DFT results

Calculations on the tungsten phosphide WP₂ (C2/m) (external pressure of 4.5 GPa) with r²SCAN yield a distance from phosphorus to the furthest atom in its first coordination sphere of 2.740 Å and a volume change of -2.191 %.
Calculations on the tantalum niobium phosphide TaNbP₂ (P1) with PET-MAD-S 1.6+D3(BJ) (machine-learned potential) yield an atomic volume of 15.6 Å^3/atom.
Measurements on unstrained TiO2 (P42/mnm) find a band gap of 2.98 eV (powder, diffuse reflectance). With B3LYP, we obtain for rutile TiO2 (P42/mnm) (-0.75% biaxial strain in the (001) plane) a computed electronic band gap of 3.65 eV.
Calculations on In₂TeN (R3̄m) with PBE yield a DOS within ~0.2 eV of E_F of 0.385 states/eV per atom and a mean Fermi speed of 7.075 10⁵ m/s.
Calculations on ScNbO4 (P-4m2) with SCAN (remark: doubtful: it includes the strain energy of another functional's geometry) yield an E_form of -3.20 eV per atom.
With rev-vdW-DF2, we obtain for the tungsten molybdenum selenide W₃MoSe₈ (Pmm2) (biaxially strained by -1.5% in the (010) plane) a distance from selenium to the furthest atom in its first coordination sphere of 2.538 Å and a perpendicular strain ε_⊥ along the (010) normal of 0.706 %.
Calculations on Ge2SiC (Cm) (+1.5% uniaxial strain along [001]) with r²SCAN yield an atomic volume of 16.2 Å^3/atom.
Calculations on SrGeS3 (R32) with PBEsol (remark: doubtful: it includes the strain energy of another functional's geometry) yield an E_form of -0.79 eV per atom.